| Compound | Symmetry | Case | Method | Remark | Result | observed |
|---|---|---|---|---|---|---|
| Nb2CSSe | P3m1 | - | r2SCAN+D3(BJ) | - | N(E) within ~0.4 eV of E_F 0.264 states/eV per atom | - |
| MnCo2Ge | I4/mmm | - | HSE12s | - | N(E) within ~0.4 eV of E_F 0.295 states/eV per atom; spin polarization ratio near the Fermi energy -38.72 %; maximum local spin moment 4.287 μ_B | MnCo2Ge (Fm-3m): ordered moment = 3.25 μB (for Mn, XMCD) |
| PtIn5 | I4/mcm | - | r2SCAN+SOC | doubtful | N(E) within ~0.4 eV of E_F 0.221 states/eV per atom | - |
| Ba2Au5As3 | C222 | Zn-on-Au substitution (Zn_Au) (site 4 of 4), sublattice concentration 1/15 | DFT-PBEsol | - | N(E) within ~0.4 eV of E_F 0.356 states/eV per atom | - |
| layered perovskite distrontium ruthenate | - | - | DFT-PBEsol | - | N(E) within ~0.4 eV of E_F 0.454 states/eV per atom | - |
| UNi4Pt | R3m | - | DFT-PBEsol | doubtful | N(E) within ~0.4 eV of E_F 1.185 states/eV per atom | - |
| YZnIn6 | P4/mmm | - | HSEsol | - | N(E) within ~0.4 eV of E_F 0.420 states/eV per atom | - |
| Ir2AuZn3 | Cmmm | neutral Au on the Ir site (Au_Ir), 24-atom simulation cell | HISS | - | N(E) within ~0.4 eV of E_F 0.161 states/eV per atom | - |
| Pt3Au | Pmmm | neutral Au on the Pt site (Au_Pt) (next to 2 Au and 10 Pt), 32-atom simulation cell | DFT-HSE06 | - | N(E) within ~0.4 eV of E_F 0.829 states/eV per atom | - |
| Pd4Cu5 | Immm | neutral Cu on the Pd site (Cu_Pd), 27-atom simulation cell | rev-vdW-DF2 | - | N(E) within ~0.4 eV of E_F 0.492 states/eV per atom | - |
| Cu2ZnSnSe3Te | Cm | As substituting for Te, 1 in 4 | HSE12 | - | N(E) within ~0.4 eV of E_F 0.178 states/eV per atom | - |
| Sr3Cu2O7 | I4/mmm | - | DFT-PBEsol | - | N(E) within ~0.4 eV of E_F 0.583 states/eV per atom | - |